Simulation summary

Cu2SrGeS4 in P3221, trigonal / HSE06 hybrid DFT / theoretical VBM–CBM gap 2.40 eV [measured: Cu2SrGeS4 (trigonal): band gap = 2.8 eV]
Dy3Mg8 in R-3m / r2SCAN+rVV10 (remark: 4f moments left out) / net magnetization 0.00 μB per atom
IrSnBa2O6 in Fm-3m, cubic / Meep, on r2SCAN / wire-grid extinction ratio (ER) at λ = 248 nm 12.8 dB / WGP transmission T (λ = 248 nm) 64 %
L12 Pt3Mn / r2SCAN meta-GGA / net magnetization 1.14 μB per atom [measured: saturation moment per atom = 1.01 μB]
Mg2Ge3O8 in P4332 / r2SCAN meta-GGA / shear modulus 63 GPa / Young's modulus (Y) 167 GPa
Co3MnGe2 in Pmma, orthorhombic / r2SCAN meta-GGA / largest site-resolved magnetic moment 3.48 Bohr magnetons / magnetization 0.49 T / magnitude of the spin polarization at the Fermi level 19 % / ferromagnetic stabilization energy relative to the lowest competing magnetic order -9 meV per magnetic atom
(111) In4Au2Pr surface in Pnma, orthorhombic / r2SCAN meta-GGA (remark: perhaps lowered by a distortion) / γ_surf 0.86 J/m^2
In6TeO12 in R-3 / r2SCAN meta-GGA / net magnetization 0.00 μB per atom
V2Ba2Te2O11 in P21/m, monoclinic, temperature: 300 / Boltzmann equation in the hybrid HSE06 / mean phonon thermal conductivity at 300 K from Boltzmann transport with the HSE06 hybrid functional 0.78 W m⁻¹ K⁻¹ / smallest eigenvalue of κ_lat (HSE06, phonon BTE, T = 300 K) 0.59 W m⁻¹ K⁻¹ / κL anisotropy (max/min) at 300 K from the HSE06 phonon BTE 1.69 / average phonon linewidth-to-frequency ratio at 300 K from the Boltzmann transport equation with HSE06 6.50 % / relative coherence contribution to the lattice thermal conductivity at 300 K (BTE, HSE06) 48.00 %
Lu2Se2S in Immm, orthorhombic / r2SCAN+rVV10 / aa component of the lattice thermal conductivity tensor at 300 K (BTE with r2SCAN force constants) 10.99 W m⁻¹ K⁻¹ / κ_lat,b (300 K, BTE, r2SCAN) 8.99 W m⁻¹ K⁻¹ / r2SCAN BTE lattice thermal conductivity along c at 300 K 4.46 W m⁻¹ K⁻¹ / thermal-conductivity-weighted median phonon mean free path at 300 K from r2SCAN BTE calculations 56.0 nm / lattice contribution to the thermal conductivity at 300 K (directional average, single isotope per element, r2SCAN + BTE) 8.24 W m⁻¹ K⁻¹ / Γ_4ph/Γ_total of heat-carrying phonons at 300 K (r2SCAN, BTE) 7.2 %
(110) Sn3SrSe4 surface in Pm, monoclinic / r2SCAN meta-GGA / γ_surf 0.32 J/m^2
CdSbS2Cl in Pnma, orthorhombic / r2SCAN+rVV10 / theoretical VBM–CBM gap 1.99 eV
BGGSe in P1, triclinic / r2SCAN meta-GGA / shear modulus 14 GPa / Young's modulus (Y) 37 GPa
NaSi2N3 in Cmc21, (110) surface / r2SCAN+rVV10 / γ_surf 1.74 J/m^2
NaNbO3 in Pnma / r2SCAN with the gap of HSE06, with independent particles / film extinction coefficient at 532 nm 0.00 / n_film(532 nm) 2.37
barium chromate(V) in R-3m, rhombohedral, gap: own, wavelength: 193, period: 100, width: 30, height: 150 / r2SCAN, with independent particles / n_film(193 nm) 2.24 / film extinction coefficient at 193 nm 0.88
Zn3PtBa4 in Pmm2, orthorhombic / r2SCAN meta-GGA / shear modulus 7 GPa / Young's modulus (Y) 18 GPa
(010) Nb5Ge4 surface in Pnma, orthorhombic / DFT (PBEsol) / electron work function 4.72 eV
GeSb4S7 in P-3m1, trigonal / HSE06+D3 / theoretical direct gap Eg^dir 0.61 eV / density ρ 4.86 g/cm3 / E_hull (compound itself excluded from the hull) 94 meV atom⁻¹
sodium ferrite in P41212, tetragonal / r2SCAN+U with independent particles and r2SCAN+U's gap, at long wavelengths / independent-particle birefringence Δn in the long-wavelength limit 0.023 / index of refraction n(λ → ∞) at the independent-particle level 1.91
(10-14) FeSb3P6O24 surface in R3, rhombohedral / r2SCAN+U (remark: may be polar) / γ_surf 1.21 J/m^2
Ga2Ba3O6 in I4/mmm, tetragonal / r2SCAN meta-GGA / ΔHf -2.54 eV/atom
CuGa2AsSe2 in I-4m2 / r2SCAN meta-GGA / optical dielectric constant calculated with r2SCAN 11.67
ZnCa2AsN in Fmmm, orthorhombic / HSE06 hybrid DFT / density ρ 4.23 g/cm3 / E_hull (compound itself excluded from the hull) 62 meV atom⁻¹
MnLaCaSbO6 in Pc, monoclinic / r2SCAN+U / average volume per atom 12.9 Å³/atom
orthorhombic-I zirconium(IV) oxide / r2SCAN+rVV10 / ΔHf -3.79 eV/atom [measured: ZrO2 (phase not stated): formation enthalpy = -1096.7 kJ/mol, or -3.7889 eV/atom]
Zn3LiSe4 in I-42m, tetragonal / r2SCAN+rVV10 / average volume per atom 22.3 Å³/atom
(10-10) Zn2SrN2 surface in P-3m1, trigonal / r2SCAN meta-GGA / γ_surf 0.95 J/m^2
CuKTe2 in P21/c, monoclinic / r2SCAN meta-GGA / bulk modulus 22 GPa
scandium orthoaluminate in R3c, rhombohedral / r2SCAN meta-GGA / ε∞ 3.91 / lowest zone-center optical phonon frequency 242 cm^-1 / wavenumber of the highest vibrational mode at the Brillouin zone center with TO–LO splitting 804 cm^-1 / mean polar phonon frequency 352 cm^-1
chalcopyrite zinc tin diarsenide, temperature: 300 / r2SCAN meta-GGA / phonon thermal conductivity κph in the direction where it is highest, from the Boltzmann equation with r2SCAN at 300 K 18.09 W m⁻¹ K⁻¹ / lattice contribution to the thermal conductivity at 300 K (directional average, single isotope per element, r2SCAN + BTE) 17.79 W m⁻¹ K⁻¹ / Γ_4ph/Γ_total of heat-carrying phonons at 300 K (r2SCAN, BTE) 10.6 % / thermal-conductivity-weighted median phonon mean free path at 300 K from r2SCAN BTE calculations 240.2 nm / aa component of the lattice thermal conductivity tensor at 300 K (BTE with r2SCAN force constants) 16.99 W m⁻¹ K⁻¹ / κ_lat,b (300 K, BTE, r2SCAN) 16.99 W m⁻¹ K⁻¹ [measured: thermal conductivity = 15 W/(m K) (chalcopyrite, 300 K)]
InSc3S6 in R3, rhombohedral / strained cells' stresses (r2SCAN) / longitudinal elastic constant cl (input to AMSET) 133 GPa